Simulation summary

monoclinic double perovskite Lu₂NiMnO₆ by PBE+U => density 8.49 g/cc
PtIn₂Cl₆ (Fm-3m) by r2SCAN+rVV10 => magnetic moment per atom 0.00 μB per atom
SrP (P-62m) by HSEsol => calculated band-gap energy 1.11 eV
Cu₂PdCl₄ (P2₁/c) by HSE06 with spin-orbit coupling => HSE06 band gap including spin-orbit coupling 1.24 eV, HSE06 spin-splitting energy ΔE at the VBM 0.000 meV, Rashba spin-orbit coupling parameter at the top of the valence band in HSE06 0.00 eV Å, CB-edge spin splitting Δc from HSE06 0.000 meV, HSE06 conduction-band-edge Rashba constant 0.00 eV Å, valley splitting at the valence band maximum (HSE06) 0.000 meV
Hf₃Ta₂Ge₃C (I-42m) by r²SCAN => calculated band-gap energy 0.00 eV
CsVO(OH)₂ (Cmcm) by r2SCAN+U+rVV10 => formation energy per atom -1.73 eV/atom
Ti₃B₄ (Immm) by GGA-PBE => density 4.55 g/cc, decomposition energy ΔEd (compound minus competing phases) -4 meV atom⁻¹, crystal binding energy relative to isolated atoms 6.78 eV/atom, density of states at the Fermi energy 0.33 per eV per atom; vs expt.: density = 4.56 g/cm³ (orthorhombic, theoretical density)
BaMgMnBi₂ (P-3m1) by r2SCAN with spin-orbit coupling in second variation => r2SCAN orbital moment on the atom with the largest magnetic moment 0.061 μ_B
Sr₂TiO₄ (P2₁/c) by r2SCANh => formation energy per atom -3.33 eV/atom; vs expt.: Sr2TiO4 (I4/mmm): formation enthalpy = -2288 kJ/mol (298 K, Kubaschewski's thermochemical tables)
monoclinic AgO by r2SCANh => calculated direct band gap 1.07 eV, density 7.60 g/cc; vs expt.: density = 7.4 g/cm³ (pycnometer)
Y₂Ni₂Al (Immm) by r²SCAN => density 5.73 g/cc, decomposition energy ΔEd (compound minus competing phases) -11 meV atom⁻¹, crystal binding energy relative to isolated atoms 4.75 eV/atom, density of states at the Fermi energy 0.58 per eV per atom
Hg₃(AsF₆)₂ (C2/m) by r2SCAN+D4 => formation energy per atom -2.01 eV/atom
As₂O₃ (Fdd2), gap: HSE06, wavelength: 589, thickness: 500 by r2SCAN+D4 with independent particles and HSE06's gap, where absorption reaches 1 per μm (remark: by direct transitions alone, 0.28 eV above the indirect gap) => photon energy at which the absorption coefficient reaches 1 μm⁻¹ 5.34 eV
Rb₄Ru₃Cl₁₂ (R-3m) by r2SCAN+rVV10 => calculated band-gap energy 0.59 eV
antiperovskite Sr₃SnO (Pm-3m), no spin by r²SCAN => shear elastic modulus 40 GPa, modulus of elasticity 95 GPa
Ca(O₂)₂ (C2) by r²SCAN => atomic volume 15.0 Å^3/atom
Rb2InBr5 (I4mm) by HSEsol => calculated direct band gap 3.83 eV, density 3.70 g/cc, decomposition energy ΔEd (compound minus competing phases) 31 meV atom⁻¹
Lu₂Be₂O₅ (C2/c) by HSE06 => magnetic moment per atom 0.00 μB per atom
BiUTaO₆ (Pc) by r²SCAN => density 9.87 g/cc, decomposition energy ΔEd (compound minus competing phases) 65 meV atom⁻¹, crystal binding energy relative to isolated atoms 6.43 eV/atom
Na3In2Sn2Bi (Cmcm) by LDA => atomic volume 27.7 Å^3/atom
Ba6N3Te (P63/m) by r²SCAN => atomic volume 34.9 Å^3/atom
CsIO₄ (I4₁/amd) by r²SCAN => atomic volume 24.9 Å^3/atom; vs expt.: CsIO4 (Pnma): volume = 21.20 Å³/atom (diffraction)
Li₂TlBO₄ (I-42m) by r²SCAN => atomic volume 9.8 Å^3/atom
Rb₂MgVF₆ (Fm-3m) by r2SCAN+U => atomic volume 14.0 Å^3/atom
Mg₃WN₄ (P2/c) by r²SCAN => magnetic moment per atom 0.00 μB per atom
Bi₂GeO₅ (Cmc2₁) by HSE06 => calculated direct band gap 3.86 eV; vs expt.: Bi2GeO5 (orthorhombic, Cmc21): optical gap = 3.35 eV (powder, nanostructure, from absorption edge near 370 nm, nanosheet microflowers, UV-vis diffuse reflectance)
FePO4 (Cmcm) by r2SCAN+rVV10 => density 3.92 g/cc, crystal binding energy relative to isolated atoms 5.46 eV/atom; vs expt.: density = 3.84 g/cm³ (ε, metastable high-pressure polymorph)
Ni₃Zr₄S₈ (P3m1) by r²SCAN => atomic volume 18.1 Å^3/atom
PbSnF₈ (I-4m2) by HSE06 => calculated band-gap energy 4.13 eV
Co₂NiPt (P4/mmm) by r²SCAN => magnetic moment per atom 1.28 μB per atom
Li₂TeF₆ (P31m) by r²SCAN => calculated band-gap energy 5.00 eV
BaC₂ (Pa-3) by GGA-PBE => magnetic moment per atom 0.00 μB per atom